Calculated properties

rev-vdW-DF2 predicts that CdCl3Li (space group Cmc21) has a volume per atom of 23.4 Å^3/atom.

rev-vdW-DF2 predicts that CrSe8Zr3 (space group P-3m1) has a volume per atom of 23.7 Å^3/atom.

r²SCAN gives Fe5Si (space group C2/m) (ferromagnetic) a volume per atom of 11.5 Å^3/atom.

rVV10 gives COSe (space group R3m) a volume per atom of 22.3 Å^3/atom.

PBEsol predicts that AgCl6MnSnTl (space group R3) has a volume per atom of 25.7 Å^3/atom.

PET-OMat-S (machine-learned potential) gives HfPdRhZn (space group I-4m2) a volume per atom of 15.8 Å^3/atom.

PBEsol gives HZO (HfZrO4) (space group I41/a) (under biaxial strain of -0.5% in the (001) plane) a volume per atom of 10.9 Å^3/atom.

r2SCAN+D3(BJ) predicts that AlGa7Se7Te (space group P3m1) (ε_[1-100] = +0.5%, uniaxial) has a volume per atom of 25.3 Å^3/atom.

r²SCAN gives MoNi2W (space group P4/mmm) a volume per atom of 13.1 Å^3/atom.

r2SCAN+D3(BJ)-ATM predicts that C6H14N2 (space group P21/c) (under biaxial strain of +0.75% in the (001) plane) has a volume per atom of 7.7 Å^3/atom. Measurements on unstrained C6H14N2 (P21/c) find a volume of 8.56 Å³/atom (170 K, diffraction).

OFR2 gives scandium antimonide (ScSb) (space group P63/mmc) a volume per atom of 25.4 Å^3/atom. Experiment gives ScSb (Fm-3m) a volume of 25.05 Å³/atom (diffraction).

HSE06 gives NaPdSr3 (space group I4mm) a volume per atom of 44.4 Å^3/atom.

rVV10 gives Mo2NbSnS8 (space group Amm2) a volume per atom of 20.4 Å^3/atom.

r²SCAN predicts that CdF6Pt (space group P-31c) has a volume per atom of 13.7 Å^3/atom. Experiment gives CdF6Pt (R-3) a volume of 13.82 Å³/atom (diffraction).

PBEsol predicts that tin(IV) sulfide (SnS2) (space group P21/c) has a volume per atom of 27.7 Å^3/atom.

SevenNet-0 (machine-learned potential) gives CdMg4O5 (space group I4/mmm) a volume per atom of 10.7 Å^3/atom.